When Ga5Al3S8 (#156) is calculated with PET-OMat-S+D3(BJ) (machine-learned potential) (remark: without LO-TO splitting), the highest-frequency Γ mode without LO–TO splitting is 456 1/cm. When CuFePCl (#25) is calculated with LDA, the magnetic moment per atom is 0.00 μB per atom. When CoZnO2 (#187) is calculated with LDA, the magnetic moment per atom is 0.72 μB per atom. When PbTiO2Se (#99) is calculated with GGA-PBEsol, the θD from elastic constants is 292.6 K. When sphalerite-type cadmium(II) selenide (P = 6 GPa) is calculated with PBEsol+D3(BJ), the volume per atom is 25.0 Å^3/atom. Measurements on CdSe (P63mc) at ambient pressure find a volume of 28.05 Å³/atom (diffraction). We ran MACE-MPA-0 (machine-learned potential) on LaH3 (lanthanum(III) hydride) (#225) ([110] axis strained uniaxially by +0.5%) and found that its lowest optical-branch frequency at the BZ center (negative for an imaginary mode) is 372.9 1/cm. When ZrPtAs2Cl2 (P2/m) (at 3 GPa) is calculated with r2SCAN+D3(BJ), the longest Cl–X distance (X = first-shell neighbor) is 2.539 Å and the change in cell volume is -5.251 %. When HfMn3Fe3SiGe5 (P2) is calculated with r²SCAN, the calculated band gap is 0.00 eV. When GaAl2AsSb2 (P3m1) is calculated with GGA-PBE, the bulk modulus is 52 GPa. When Mg4GeSiO8 (#156) is calculated with HSE06@PBE, the calculated band gap is 5.91 eV. When Bi2Te2S (#166) ((0001) plane strained biaxially by +3.6%) is calculated with r2SCAN+rVV10, the ΔE vs. the undeformed cell is 19.11 meV per atom and the average in-plane stress (tensile positive) is 2.580 GPa. When ZrNbPt2 (#38) is calculated with rSCAN (remark: doubtful: it includes the strain energy of another functional's geometry), the enthalpy of formation is -0.82 eV per atom. We ran PET-OMAD-S (machine-learned potential) on NaAgB2Se4 (I422) (at 8 GPa) and found that its volume per atom is 16.0 Å^3/atom. We ran r²SCAN on Ni3Pd (#187) and found that its DOS within ~0.2 eV of EF is 1.748 states/eV per atom, its average band velocity magnitude at EF is 2.147 10⁵ m/s, its electron spin polarization in an energy window around EF is -82.00 % and its largest on-site spin moment is 0.917 μB. We ran PBE+D3 on Cs3Sb (Fm-3m) (at 2 GPa) (remark: without LO-TO splitting) and found that its highest-frequency Γ mode without LO–TO splitting is 87 1/cm. When Sb2Te3 (Pnma) is calculated with SevenNet-l3i5 (machine-learned potential) (remark: doubtful: it includes the strain energy of another functional's geometry), the enthalpy of formation is -0.09 eV per atom. In the lab, Sb2Te3 (R-3m) shows a formation enthalpy of -59.05 kJ/mol (powder, 298 K, EMF with glycerol electrolyte).